Calculated properties

## ordered W0.5Mo0.5C (Pmm2), (001) face
the study of adsorption in HSE06 (starting from r2SCAN's structures) results
HSE06-calculated hydrogen adsorption energy ΔE_H: -1.70 eV
HSE06-calculated nitrogen adsorption energy ΔE_N: -1.91 eV
hydrogen adsorption energy minus nitrogen adsorption energy with the HSE06 hybrid functional: 0.21 eV

## Ba3TaAs3O (Pnma), Cr on Ta's site
r2SCAN+rVV10, against HSE06's band edges results
donor level below the CBM: 1.25 eV
defect acceptor level above the valence band edge: 0.71 eV
deepest defect energy level (above the VBM or below the CBM, whichever is closer): 0.71 eV

## (NH4)2NaAlF6 (Fm-3m)
r2SCAN results
formation enthalpy: -1.8 eV/atom

## Bi3SbO7 (P-1)
HSE06 results
theoretical VBM–CBM gap: 3.5 eV
expt.: band gap 2.71 eV (powder, UV-vis diffuse reflectance)